Relaxed structures from a DFT study of interstitial Ar in HfZrO4 (Cmmm)

They can include metastable forms and reference structures, such as a clean host or a free molecule. Learned potentials proposed many of the starting structures, and made any amorphous part.

A periodic cell (ArHf12O48Zr12), relaxed in r2SCAN with forces of up to 0.13 eV/Å left:
73
Lattice="6.855 -6.8707 0 -6.855 -6.8707 0 0 0 -9.7154" pbc="T T T"
Hf -3.308 -10.403 -9.69
Hf 3.36 -10.156 -9.683
O -2.072 -6.834 -9.702
Hf 0.042 -6.847 -9.704
O 2.096 -6.848 -9.711
O 4.759 -6.758 -9.68
O -1.374 -3.392 -9.685
O -1.295 -10.646 -9.482
O -3.425 -8.957 -8.202
O 0.038 -1.304 -8.17
Zr 0.118 -10.314 -8.076
O 3.423 -8.926 -8.069
O -0.01 -8.184 -8.121
Zr -3.474 -6.834 -8.112
Zr 3.413 -6.817 -8.074
O 0.001 -5.537 -8.084
O -3.436 -4.708 -8.127
Zr 0.075 -3.414 -8.124
O 0.115 -12.438 -8.018
O 3.43 -4.724 -8.022
O 1.439 -10.301 -6.476
Hf -3.367 -10.183 -6.481
O -1.306 -10.208 -6.48
O -4.753 -6.951 -6.477
O -2.119 -6.853 -6.489
Hf -0.043 -6.872 -6.485
O 4.781 -6.891 -6.482
O 2.054 -6.846 -6.48
Hf -3.332 -3.437 -6.485
O -1.3 -3.392 -6.494
O 1.388 -3.339 -6.481
Hf 0.002 -0.065 -6.481
O 0.088 -12.424 -4.96
O 3.444 -4.732 -4.954
Zr 0.114 -10.301 -4.884
O 3.425 -8.931 -4.892
Zr 3.407 -6.829 -4.889
O -0.033 -5.543 -4.894
O -3.408 -4.706 -4.852
O -0.009 -8.176 -4.84
Zr -3.471 -6.828 -4.838
Zr 0.058 -3.415 -4.843
O 0.051 -1.298 -4.775
O -3.433 -8.965 -4.744
O -1.291 -10.649 -3.462
Hf 3.354 -10.173 -3.285
Hf 0.036 -6.829 -3.257
O 2.091 -6.837 -3.254
O 4.755 -6.74 -3.282
O 1.316 -3.627 -3.257
Hf 3.55 -3.571 -3.277
O -1.381 -3.388 -3.276
Hf -0.02 -13.583 -3.249
O 1.316 -10.224 -3.19
O -2.078 -6.85 -3.248
O -4.759 -6.588 -3.226
Ar -4.606 -8.677 -1.785
O -0.042 -12.329 -1.612
Zr -0.323 -10.194 -1.612
O -2.324 -9.46 -1.609
O 3.444 -8.907 -1.632
O 0.063 -8.134 -1.628
Zr 3.465 -6.844 -1.623
Zr -3.25 -6.492 -1.613
O -0.139 -5.528 -1.614
O 3.275 -4.792 -1.616
O -3.333 -4.578 -1.618
Zr -0.147 -3.431 -1.622
O -0.197 -1.227 -1.629
O 1.32 -10.216 -0.054
O -4.745 -6.698 -0.063
Hf -0.011 -13.625 -0.008
O 1.339 -3.517 -0.025

A periodic cell (ArHf12O48Zr12), relaxed in r2SCAN with forces of up to 0.14 eV/Å left:
73
Lattice="6.855 -6.8707 0 -6.855 -6.8707 0 0 0 -9.7154" pbc="T T T"
Hf 6.786 -6.888 -9.709
O 4.748 -6.85 -9.685
Hf -3.365 -3.483 -9.712
O -1.294 -3.463 -9.696
O -3.53 -9.044 -8.176
O 0.033 -8.198 -8.175
O 0.037 -12.404 -8.111
Zr 0.044 -10.287 -8.124
O 3.402 -9.006 -8.115
Zr -3.53 -6.932 -8.128
Zr 3.356 -6.886 -8.075
O -3.414 -4.791 -8.078
Zr 0.082 -3.441 -8.098
O 0.066 -1.316 -8.081
O 0.024 -5.559 -8.037
O 3.402 -4.782 -8.049
O -2.099 -7.202 -6.717
Hf -3.399 -10.257 -6.472
O -1.318 -10.251 -6.54
O 1.343 -10.321 -6.473
Hf 3.394 -10.321 -6.502
Hf -0.067 -6.973 -6.516
O 4.814 -6.88 -6.527
Hf -6.761 -6.79 -6.508
O -1.354 -3.411 -6.544
O 2.088 -6.908 -6.421
O -4.717 -6.823 -6.424
O 1.324 -3.404 -6.392
Zr -0.052 -10.342 -4.87
O 3.593 -9 -4.887
O -3.358 -8.925 -4.896
O 0.111 -8.27 -4.883
Zr 3.617 -6.907 -4.858
Zr -3.05 -6.77 -4.897
O -0.98 -5.95 -4.923
O -3.457 -4.733 -4.851
O 3.684 -4.696 -4.866
Zr -0.196 -3.184 -4.895
O -0.098 -1.243 -4.886
O 0 -12.41 -4.847
Ar 1.299 -5.248 -4.404
O -4.711 -6.846 -3.301
O 1.347 -10.304 -3.248
Hf 3.397 -10.267 -3.225
O -1.318 -10.21 -3.2
Hf -3.396 -10.137 -3.235
O 2.16 -7.215 -3.208
Hf -0.078 -7.073 -3.212
O 4.835 -6.865 -3.208
Hf -6.745 -6.843 -3.212
O -1.341 -3.462 -3.229
O 1.34 -3.073 -3.222
O -2.095 -7.204 -3.072
O 0.035 -5.576 -1.739
O -3.408 -4.769 -1.655
O 3.371 -4.765 -1.735
O 0.029 -12.424 -1.621
Zr 0.037 -10.329 -1.604
O 3.508 -9.019 -1.571
Zr -3.501 -6.88 -1.613
Zr 3.409 -6.89 -1.635
Zr 0.05 -3.42 -1.644
O -0.035 -1.307 -1.6
O -3.44 -9.007 -1.524
O -0.006 -8.223 -1.539
O -1.331 -10.388 -0.002
O 1.389 -10.334 -0.015
O -4.836 -6.891 -0.033
O -2.103 -6.811 -0.006
Hf -0.04 -6.796 -0.017
O 2.062 -6.823 -0.014
O 1.354 -3.535 -0.024
Hf 3.448 -3.539 -0.011

A periodic cell (ArHf12O48Zr12, charge -2, atomic moments summing to 1.5 μB), relaxed in r2SCAN with forces of up to 0.21 eV/Å left:
73
Lattice="6.855 -6.8707 0 -6.855 -6.8707 0 0 0 -9.7154" pbc="T T T"
O -1.324 -10.277 -9.664
Hf 3.415 -10.317 -9.709
O 4.83 -6.991 -9.655
Hf -6.807 -6.89 -9.7
O -2.061 -6.926 -9.664
Hf 0.05 -6.907 -9.695
Hf 3.43 -3.444 -9.695
O -1.364 -3.349 -9.663
O 0.05 -12.346 -8.154
O 0.099 -5.527 -8.204
O -3.431 -4.847 -8.156
O 3.399 -4.799 -8.169
Zr 0.09 -10.198 -8.099
O 3.058 -9.108 -8.124
Zr -3.48 -6.99 -8.104
O 0.401 -1.219 -8.11
O -3.421 -9.052 -8.028
O 0.021 -8.138 -8.013
Zr 3.385 -6.927 -8.009
Zr 0.082 -3.43 -8.026
Ar -1.676 -1.795 -6.994
Hf 0.06 -13.482 -6.454
O -1.286 -10.316 -6.485
O -2.109 -6.906 -6.482
Hf 3.506 -3.66 -6.452
O 1.358 -10.481 -6.426
O -4.733 -6.71 -6.427
O 1.987 -6.709 -6.433
Hf -0.072 -6.586 -6.446
O 4.817 -6.29 -6.388
O -1.299 -4.193 -6.384
Hf -3.453 -3.729 -6.45
O 1.466 -3.602 -6.425
O 3.45 -9.077 -4.936
O -3.403 -9.045 -4.9
O 0.005 -8.147 -4.914
Zr 3.432 -6.899 -4.917
Zr 0.022 -3.442 -4.901
O 0.038 -1.263 -4.932
Zr 0.005 -10.223 -4.836
Zr -3.405 -6.977 -4.828
O 0.087 -12.364 -4.747
O 0.136 -5.551 -4.677
O -3.478 -4.836 -4.747
O 3.381 -4.776 -4.719
O -1.354 -10.273 -3.256
O -2.029 -6.923 -3.259
Hf 3.439 -10.269 -3.235
O 1.345 -10.226 -3.213
O -4.734 -6.973 -3.207
O 2.127 -6.973 -3.175
O 4.812 -6.957 -3.246
Hf 0.082 -6.941 -3.212
O -1.343 -3.378 -3.244
O 1.345 -3.377 -3.184
Hf 3.39 -3.413 -3.213
Hf 0.024 -0.065 -3.239
O -0.004 -12.434 -1.647
Zr -0.046 -10.352 -1.62
O -3.372 -8.982 -1.585
O 3.45 -9.002 -1.599
O -0.011 -8.234 -1.581
Zr -3.336 -6.861 -1.621
Zr 3.506 -6.882 -1.589
O -0.026 -5.571 -1.603
O -3.383 -4.771 -1.65
O 3.497 -4.768 -1.606
Zr -0.03 -3.462 -1.584
O 0.019 -1.336 -1.597
O 1.326 -10.367 -0.07
O -4.71 -6.833 -0.072
O 2.1 -6.916 -0.034
O 1.378 -3.421 -0.032

A periodic cell (ArHf24O96Zr24), relaxed in r2SCAN:
145
Lattice="-13.71 0 0 -6.855 -6.8707 9.7154 -6.855 6.8707 9.7154" pbc="T T T"
O -11.672 0.017 0.043
O -2.083 0.001 0.065
Zr -10.286 0.04 1.645
Zr -3.511 0.013 1.621
O -8.958 -0.06 3.246
O -15.835 -0.011 3.21
Hf -13.749 -0.016 3.23
O -11.656 -0.036 3.246
Hf -6.881 -0.031 3.237
O -4.805 -0.013 3.252
O -13.776 1.302 4.84
O -6.868 1.297 4.841
O -10.273 2.065 4.833
Zr -6.865 3.407 4.843
Zr -13.741 -3.405 4.862
O -10.343 -2.163 4.906
O -3.444 -2.12 4.866
O -13.763 -1.32 4.866
O -6.875 -1.338 4.867
Zr -10.317 -0.086 4.875
Zr -3.442 -0.015 4.862
O -3.449 2.1 4.867
Zr -13.767 3.398 4.863
Hf -10.358 -3.745 6.476
Hf -17.205 -3.458 6.479
O -15.098 -3.486 6.478
O -8.248 -3.478 6.474
O -12.408 -3.378 6.479
O -5.568 -3.445 6.481
O -15.816 -0.007 6.478
Hf -13.739 0.017 6.479
O -11.667 0.008 6.479
O -8.96 -0.011 6.478
Hf -6.875 -0.012 6.478
O -4.793 -0.011 6.479
O -12.398 3.25 6.48
Hf -10.235 3.302 6.479
O -8.188 3.341 6.474
Hf -17.181 3.426 6.478
O -15.102 3.406 6.474
O -5.534 3.42 6.481
O -13.744 -5.552 8.071
O -6.919 -5.577 8.104
O -17.194 -4.765 8.105
Zr -6.948 -3.453 8.102
Zr -13.746 -3.407 8.093
O -10.342 -2.164 8.05
O -17.152 -2.121 8.091
O -13.763 -1.322 8.092
O -6.879 -1.338 8.089
Zr -10.316 -0.088 8.082
Zr -17.15 -0.015 8.096
O -13.779 1.302 8.117
O -6.869 1.297 8.114
O -17.155 2.1 8.089
O -10.276 2.062 8.122
Zr -13.782 3.398 8.096
Zr -6.876 3.408 8.113
O -10.145 4.715 8.101
O -17.167 4.763 8.091
O -13.932 5.549 8.075
O -6.845 5.523 8.122
O -9.935 -4.706 8.341
O -15.836 -6.83 9.706
O -19.237 -3.46 9.696
Hf -17.163 -3.432 9.723
O -15.076 -3.447 9.719
O -12.371 -3.449 9.689
O -8.957 -0.058 9.711
O -18.515 -0.013 9.706
O -15.834 -0.01 9.747
Hf -13.747 -0.016 9.728
O -11.655 -0.038 9.713
Hf -6.88 -0.032 9.719
O -19.231 3.409 9.718
Hf -17.149 3.414 9.71
O -15.071 3.392 9.735
O -8.197 3.396 9.748
O -12.373 3.471 9.653
Hf -10.282 3.462 9.686
Hf -13.745 6.843 9.693
Hf -6.88 6.848 9.735
Hf -10.278 -3.323 9.753
O -8.18 -3.299 9.799
O -20.566 -5.557 11.345
O -13.723 -5.576 11.322
O -17.167 -4.749 11.342
O -10.329 -4.749 11.337
Zr -13.706 -3.466 11.324
Zr -20.524 -3.444 11.346
O -17.185 -2.104 11.339
O -13.731 -1.346 11.33
Zr -17.217 0.016 11.337
Zr -10.283 0.037 11.314
O -13.712 1.315 11.328
O -17.185 2.123 11.335
O -10.309 2.119 11.334
Zr -20.558 3.404 11.348
Zr -13.668 3.428 11.326
O -17.153 4.795 11.257
O -10.332 4.765 11.333
O -20.583 5.525 11.342
O -13.679 5.548 11.298
O -10.298 -2.077 11.412
O -20.536 -1.323 11.373
O -20.579 1.294 11.351
O -21.923 -3.473 12.941
O -15.053 -3.466 12.93
O -12.375 -3.463 12.95
O -15.798 -0.002 12.903
Hf -13.741 -0.022 12.938
O -11.675 0.015 12.909
Hf -17.128 3.55 12.92
O -15.033 3.569 12.876
Hf -10.29 -3.457 12.962
O -19.227 -3.403 13.014
Hf -17.136 -3.403 12.987
O -22.692 0.032 12.974
Hf -20.601 -0.028 12.976
O -21.929 3.426 12.953
O -19.225 3.425 12.983
O -12.379 3.412 12.973
Hf -10.303 3.439 12.95
O -18.496 -0.015 13.059
O -16.805 2.162 14.326
Zr -10.425 -0.008 14.518
O -17.032 -2.148 14.58
O -10.318 -2.108 14.581
O -20.755 -1.318 14.606
O -13.693 -1.347 14.551
Zr -17.025 0.131 14.551
O -20.602 1.321 14.597
O -13.765 1.294 14.568
O -10.345 2.105 14.567
Zr -13.789 3.42 14.571
Ar -18.733 -1.142 16.24
O -15.75 -0.189 16.191
Hf -13.722 -0.043 16.193
O -11.684 -0.017 16.198
O -22.835 0.086 16.189
Hf -20.945 0.114 16.19
O -17.938 1.159 16.193
Zr -17.003 0.136 17.842
Zr -24.122 -0.008 17.87
O -18.492 -0.016 19.32

A periodic cell (ArHf24O96Zr24, charge +2), relaxed in r2SCAN with forces of up to 0.12 eV/Å left:
145
Lattice="-13.71 0 0 -6.855 -6.8707 9.7154 -6.855 6.8707 9.7154" pbc="T T T"
Hf -13.69 -0.003 0.05
O -11.659 -0.015 0.07
O -2.038 -0.043 0.203
Zr -10.251 0.001 1.651
Zr -3.542 0.026 1.697
O -15.827 0.019 3.24
Hf -13.734 0.017 3.247
O -11.638 -0.01 3.245
Hf -6.887 0.003 3.24
O -8.95 -0.013 3.257
O -4.814 0.002 3.297
Zr -6.889 -3.424 4.849
O -10.302 2.092 4.844
Zr -13.748 -3.401 4.853
O -10.305 -2.156 4.865
O -17.148 -2.113 4.875
O -13.767 -1.305 4.854
O -6.885 -1.32 4.853
Zr -17.139 -0.007 4.881
Zr -10.314 -0.035 4.863
O -13.728 1.338 4.868
O -6.886 1.325 4.854
O -3.452 2.113 4.887
Hf -10.301 -3.468 6.448
O -12.404 -3.319 6.428
Hf -17.179 -3.454 6.483
O -15.089 -3.492 6.484
O -5.55 -3.457 6.479
O -8.227 -3.423 6.459
O -15.8 0.008 6.477
Hf -13.722 0.012 6.473
O -11.651 -0.007 6.47
O -8.967 -0.01 6.48
Hf -6.877 0.002 6.477
O -4.793 -0.002 6.476
Hf -10.267 3.347 6.462
Hf -17.178 3.442 6.501
O -15.092 3.431 6.485
O -8.214 3.394 6.479
O -12.365 3.474 6.471
O -5.545 3.47 6.475
O -10.987 -5.17 7.561
O -13.827 5.577 8.039
O -13.757 -5.554 8.055
O -6.909 -5.561 8.124
O -17.206 -4.771 8.106
Zr -13.699 -3.412 8.077
Zr -6.895 -3.426 8.1
O -10.339 -2.157 8.084
O -17.148 -2.119 8.085
O -13.741 -1.316 8.088
O -6.886 -1.323 8.092
Zr -17.134 -0.007 8.069
Zr -10.326 -0.029 8.084
O -13.721 1.331 8.09
O -6.886 1.32 8.103
O -17.166 2.113 8.098
O -10.311 2.093 8.104
Zr -13.741 3.44 8.09
Zr -6.883 3.427 8.103
O -10.201 4.74 8.095
O -17.183 4.775 8.103
O -6.962 5.565 8.115
O -9.773 -4.768 8.335
O -18.529 -0.013 9.644
O -12.349 -3.455 9.693
O -19.238 -3.436 9.705
Hf -17.145 -3.438 9.708
O -15.06 -3.439 9.7
O -15.826 0 9.715
Hf -13.736 0.003 9.704
O -11.632 -0.024 9.722
O -8.952 -0.032 9.698
Hf -6.889 -0.005 9.713
Hf -17.157 3.436 9.715
O -15.077 3.436 9.712
Hf -10.305 3.435 9.729
O -8.223 3.418 9.736
O -19.242 3.455 9.709
O -12.381 3.481 9.686
O -8.213 -3.362 9.762
Hf -10.296 -3.283 9.84
Zr -17.275 -0.01 11.241
O -13.693 -5.562 11.309
O -17.155 -4.762 11.332
Zr -20.546 -3.424 11.347
Zr -13.718 -3.445 11.321
O -17.181 -2.114 11.323
O -13.688 -1.333 11.305
Zr -10.238 0.058 11.311
O -20.549 1.311 11.35
O -13.681 1.333 11.303
O -17.204 2.1 11.318
O -10.305 2.129 11.336
Zr -20.575 3.436 11.34
Zr -13.72 3.442 11.327
O -17.149 4.756 11.334
O -10.338 4.771 11.344
O -13.714 5.561 11.316
O -20.554 -5.533 11.352
O -10.338 -4.727 11.351
O -10.28 -2.063 11.421
O -20.538 -1.303 11.366
O -20.555 5.546 11.368
O -15.724 0.011 12.711
O -15.066 -3.464 12.918
Hf -17.151 -3.433 12.944
Hf -13.657 -0.002 12.896
O -11.642 0.014 12.898
O -21.941 3.428 12.944
Hf -17.166 3.426 12.931
O -15.08 3.437 12.927
Hf -10.298 -3.451 13.009
O -21.928 -3.444 12.952
O -19.229 -3.388 12.995
O -12.382 -3.419 12.963
O -22.662 0.049 12.985
Hf -20.559 0.002 12.982
O -18.421 -0.033 13.039
O -19.242 3.418 12.971
O -12.39 3.433 12.956
Hf -10.308 3.461 12.966
Zr -16.764 0.007 14.341
O -13.827 -1.301 14.542
Zr -10.414 0.004 14.518
O -13.822 1.303 14.542
O -17.106 2.052 14.528
Zr -20.613 -3.424 14.579
Zr -13.741 -3.439 14.562
O -17.016 -2.11 14.556
O -10.315 -2.095 14.591
O -20.73 -1.294 14.615
O -20.562 1.317 14.632
O -10.348 2.109 14.566
Ar -18.612 -0.638 16.102
O -15.848 0.003 16.198
Hf -13.748 0.008 16.195
O -11.727 -0.015 16.184
O -22.892 0.067 16.203
Hf -21.009 0.085 16.199
Zr -24.156 0.002 17.873
Zr -16.85 -0.097 18.012
O -22.68 0.01 19.402
Hf -20.576 -0.01 19.408
O -18.446 -0.039 19.372

A periodic cell (ArHf24O96Zr24, charge -2, atomic moments summing to 1.5 μB), relaxed in r2SCAN:
145
Lattice="-13.71 0 0 -6.855 -6.8707 9.7154 -6.855 6.8707 9.7154" pbc="T T T"
Hf -6.905 0.002 0.003
O -2.057 0.012 0.037
Zr -10.356 0.024 1.636
Zr -3.477 -0.001 1.564
O -8.952 -0.052 3.228
O -15.822 -0.038 3.203
Hf -13.754 -0.037 3.231
Hf -6.867 -0.017 3.236
O -4.787 -0.03 3.235
O -11.657 -0.021 3.286
Zr -3.425 -0.01 4.842
O -13.823 1.298 4.772
O -6.836 1.314 4.841
O -10.177 2.061 4.796
O -3.484 2.102 4.836
Zr -13.722 -3.378 4.859
O -17.129 -2.114 4.878
O -10.263 -2.138 4.896
O -13.728 -1.298 4.896
O -6.862 -1.322 4.877
Zr -10.27 -0.059 4.859
Zr -13.69 3.43 4.942
O -12.323 2.839 6.39
O -15.147 3.276 6.441
O -8.178 3.293 6.43
Hf -10.293 -3.568 6.467
Hf -17.148 -3.461 6.485
O -8.198 -3.453 6.478
O -15.06 -3.447 6.489
O -12.367 -3.427 6.479
O -5.513 -3.434 6.482
O -15.794 0.017 6.478
O -11.624 -0.01 6.479
O -8.932 0.011 6.488
Hf -6.845 0.025 6.485
O -4.769 -0.001 6.482
Hf -13.698 0.133 6.467
Hf -10.231 3.227 6.468
Hf -17.175 3.403 6.481
O -5.538 3.422 6.513
Zr -13.766 3.432 8.043
O -6.83 -5.535 8.116
O -17.138 -4.755 8.115
Zr -13.711 -3.367 8.106
Zr -6.868 -3.424 8.108
O -10.275 -2.151 8.068
O -17.14 -2.118 8.097
O -13.716 -1.285 8.068
O -6.852 -1.317 8.096
Zr -10.28 -0.069 8.107
Zr -17.124 -0.011 8.108
O -6.854 1.319 8.114
O -17.162 2.099 8.116
Zr -6.939 3.455 8.116
O -17.123 4.759 8.086
O -6.868 5.547 8.086
O -13.745 -5.481 8.153
O -10.207 -4.756 8.16
O -13.787 1.32 8.16
O -10.246 2.044 8.152
O -9.84 4.658 8.16
O -14.145 5.646 8.157
Hf -6.859 -6.869 9.712
O -19.219 -3.422 9.723
Hf -17.145 -3.436 9.729
O -15.059 -3.399 9.727
O -12.36 -3.406 9.715
Hf -10.268 -3.422 9.726
O -8.19 -3.417 9.743
Hf -20.557 0.001 9.729
O -18.483 -0.014 9.723
O -15.802 -0.018 9.744
Hf -13.724 -0.014 9.726
O -11.632 -0.031 9.715
O -8.932 -0.038 9.727
O -19.22 3.44 9.687
Hf -17.132 3.435 9.711
Hf -10.23 3.432 9.72
O -12.316 3.522 9.675
O -11.674 6.782 9.677
O -15.84 -6.753 9.808
O -8.15 3.314 9.809
O -15.08 3.425 9.751
O -20.539 -5.558 11.344
O -10.305 -4.761 11.336
Zr -13.706 -3.438 11.344
O -17.135 -2.103 11.342
O -10.285 -2.111 11.347
O -20.566 -1.332 11.342
O -13.706 -1.325 11.347
Zr -10.286 0.002 11.345
O -13.687 1.326 11.335
O -17.164 2.122 11.343
Zr -13.659 3.436 11.277
O -17.166 4.777 11.312
O -10.27 4.753 11.329
O -20.536 5.529 11.311
O -13.722 5.552 11.328
O -13.717 -5.535 11.366
O -17.173 -4.736 11.366
Zr -20.547 -3.449 11.382
Zr -17.155 0.014 11.381
O -20.529 1.301 11.367
O -10.274 2.099 11.367
Zr -20.488 3.412 11.351
O -12.354 -3.429 12.944
O -11.638 -0.007 12.945
O -21.895 3.486 12.943
Hf -17.092 3.471 12.946
O -15.024 3.472 12.917
O -21.918 -3.413 12.954
O -19.202 -3.399 12.972
Hf -17.135 -3.394 12.974
O -15.046 -3.394 12.962
Hf -10.256 -3.432 12.961
O -22.656 -0.042 12.963
Hf -20.566 -0.041 12.973
O -18.499 -0.038 12.973
O -15.783 -0.023 12.953
Hf -13.735 -0.005 12.96
O -19.189 3.456 13.002
O -12.349 3.465 12.951
Hf -10.269 3.452 12.952
O -20.668 1.373 14.513
O -17.023 2.137 14.488
Zr -13.671 -3.437 14.568
O -10.304 -2.115 14.595
O -13.688 -1.321 14.595
Zr -10.32 0.001 14.569
O -13.655 1.333 14.552
O -10.3 2.121 14.557
Zr -13.712 3.444 14.557
O -17.169 -2.159 14.66
O -20.53 -1.277 14.66
Zr -17.156 0.006 14.656
O -22.668 0.139 16.146
O -18.522 0.59 16.103
Hf -13.673 0.032 16.197
O -11.599 0.013 16.228
Hf -20.615 0.205 16.185
O -15.701 0.158 16.158
Ar -18.847 -1.722 16.876
Zr -23.911 -0.018 17.831
Zr -17.079 0.002 17.761
O -25.337 -0.006 19.403

A periodic cell (ArHf24O96Zr24, charge -1, atomic moments summing to 0.7 μB), relaxed in r2SCAN:
145
Lattice="-13.71 0 0 -6.855 -6.8707 9.7154 -6.855 6.8707 9.7154" pbc="T T T"
Hf -6.897 -0.004 0.006
O -2.048 0.023 0.048
Zr -10.341 0.028 1.636
Zr -3.468 0.003 1.573
O -15.815 -0.039 3.211
Hf -13.746 -0.047 3.224
O -8.948 -0.036 3.235
Hf -6.862 -0.014 3.243
O -4.783 -0.016 3.243
O -11.652 -0.019 3.281
Zr -3.424 -0.005 4.847
O -13.822 1.289 4.789
O -6.829 1.316 4.847
O -10.216 2.078 4.818
Zr -13.72 -3.405 4.863
Zr -6.863 -3.429 4.857
O -17.123 -2.112 4.875
O -10.267 -2.129 4.892
O -13.721 -1.316 4.888
O -6.861 -1.324 4.875
Zr -10.271 -0.051 4.863
O -3.444 2.113 4.859
Zr -13.698 3.39 4.862
Zr -6.801 3.431 4.855
O -12.419 2.971 6.403
O -8.185 3.298 6.416
Hf -10.296 -3.551 6.465
Hf -17.142 -3.449 6.485
O -15.056 -3.445 6.491
O -12.365 -3.433 6.48
O -8.198 -3.443 6.479
O -5.509 -3.429 6.48
O -15.793 0.005 6.48
O -11.631 0.012 6.48
O -8.933 0.013 6.488
Hf -6.844 0.019 6.488
O -4.768 0.002 6.485
Hf -13.707 0.07 6.469
Hf -10.227 3.263 6.462
Hf -17.179 3.433 6.48
O -15.084 3.434 6.452
O -5.529 3.44 6.524
O -13.74 -5.503 8.146
O -6.83 -5.536 8.111
O -17.132 -4.753 8.111
Zr -13.71 -3.391 8.106
Zr -6.866 -3.426 8.096
O -17.136 -2.114 8.1
O -10.283 -2.141 8.069
O -13.708 -1.3 8.079
O -6.85 -1.317 8.102
Zr -10.282 -0.058 8.106
Zr -17.127 -0.006 8.11
O -13.803 1.316 8.148
O -6.858 1.325 8.108
O -17.117 2.113 8.098
O -10.278 2.063 8.13
Zr -13.849 3.397 8.11
Zr -6.974 3.46 8.119
O -17.107 4.759 8.099
O -6.859 5.544 8.094
O -10.201 -4.748 8.153
O -9.769 4.658 8.189
O -14.115 5.605 8.164
O -12.347 3.497 9.628
Hf -20.561 -6.867 9.712
O -19.214 -3.431 9.714
Hf -17.139 -3.435 9.726
O -15.056 -3.409 9.728
O -12.359 -3.416 9.718
Hf -10.273 -3.415 9.723
O -8.19 -3.419 9.734
Hf -20.555 0.01 9.727
O -18.481 0.003 9.72
O -15.798 -0.018 9.744
Hf -13.721 -0.021 9.735
O -11.632 -0.027 9.716
O -8.933 -0.018 9.724
O -19.223 3.431 9.677
Hf -17.162 3.432 9.717
Hf -10.223 3.429 9.722
O -11.664 6.788 9.69
O -15.83 -6.765 9.8
O -8.152 3.275 9.827
O -15.062 3.375 9.759
O -20.534 -5.561 11.347
O -10.303 -4.757 11.332
Zr -20.547 -3.449 11.338
Zr -13.709 -3.445 11.341
O -17.14 -2.103 11.342
O -10.277 -2.112 11.348
O -20.562 -1.339 11.336
Zr -10.281 0.004 11.346
O -13.674 1.325 11.336
O -17.167 2.126 11.344
Zr -13.627 3.438 11.325
O -10.286 4.748 11.326
O -17.154 4.775 11.308
O -20.533 5.521 11.311
O -13.713 5.542 11.333
O -13.715 -5.542 11.363
O -17.165 -4.735 11.367
O -13.707 -1.329 11.35
Zr -17.147 0.015 11.38
O -20.519 1.292 11.379
O -10.283 2.1 11.369
Zr -20.481 3.402 11.357
O -21.909 -3.441 12.943
O -12.349 -3.439 12.944
O -11.632 -0.006 12.948
O -21.888 3.476 12.941
Hf -17.09 3.472 12.948
O -15.015 3.47 12.913
O -19.21 -3.423 12.97
Hf -17.122 -3.389 12.968
O -15.043 -3.405 12.97
Hf -10.266 -3.435 12.954
Hf -20.559 -0.054 12.974
O -22.649 -0.048 12.962
O -18.492 -0.035 12.974
O -15.78 -0.012 12.952
Hf -13.726 -0.002 12.964
O -19.184 3.442 13.005
O -12.341 3.458 12.963
Hf -10.253 3.452 12.957
O -20.67 1.349 14.521
O -17.006 2.144 14.493
O -10.302 -2.113 14.584
O -13.682 -1.326 14.592
Zr -10.308 0.009 14.57
O -13.655 1.334 14.561
O -10.29 2.123 14.562
O -17.169 -2.148 14.651
O -20.506 -1.318 14.664
Zr -17.154 0.017 14.651
O -18.519 0.586 16.088
Hf -13.672 0.024 16.197
O -11.595 0.003 16.225
O -22.658 0.114 16.153
O -15.702 0.134 16.159
Hf -20.602 0.165 16.184
Ar -18.769 -1.706 16.944
Zr -23.919 -0.007 17.83
Zr -17.062 0.025 17.781
O -25.331 -0.001 19.409
